Q: What does PBE give for FeCdGa₄Bi₄ (C222) (at 4.5 GPa)?
A: The mean density of states in a window of roughly ±0.2 eV centred on E_F is 0.554 states/eV per atom.

Task: estimate the PET-OMAD-S (machine-learned potential) result for WTiAl10 (P312) (-2% uniaxial strain along [0001]).
Answer: E(ε) − E(0) 4.040 meV atom⁻¹ and σ (uniaxial, tension positive) -4.229 GPa

Q: What does HSEsol give for h-YFO (P6₃/mmc) (ferromagnetic)?
A: The calculated band gap is 1.99 eV.
In the lab, YFeO3 (Pnma) shows a band gap of 2.6 eV (n-type).

Q: What does PBEsol give for Na₄Au₃ (Cmmm) (biaxial ε_∥ = -0.5%, (001) plane)?
A: The mean density of states in a window of roughly ±0.2 eV centred on E_F is 0.255 states/eV per atom, the E(ε) − E(0) is 0.309 meV atom⁻¹ and the mean biaxial stress (tension positive) is -0.447 GPa.

Q: What does r2SCAN give for AgAuRe₂O₈ (I4̄) (remark: doubtful)?
A: The hole eff. mass (directional harmonic avg.) is 2.366 mₑ.

Q: What does PBEsol give for γ-TiCu (P4/nmm) (at 5 GPa)?
A: The average volume per atom is 13.4 Å3/atom.
When TiCu (P4/nmm) at ambient pressure is measured, the volume is 14.22 Å³/atom (diffraction).

Q: What does mBJ give for CdMnTe₂ (Cm) (biaxial ε_∥ = -1.5%, (001) plane)?
A: The largest local spin magnetic moment μ_spin is 4.301 μB.

Task: estimate the PET-MAD-S 1.6 (machine-learned potential) result for ordered Sn₀.₅Ge₀.₂₅Si₀.₂₅ (R3m).
Answer: bulk modulus B 50 GPa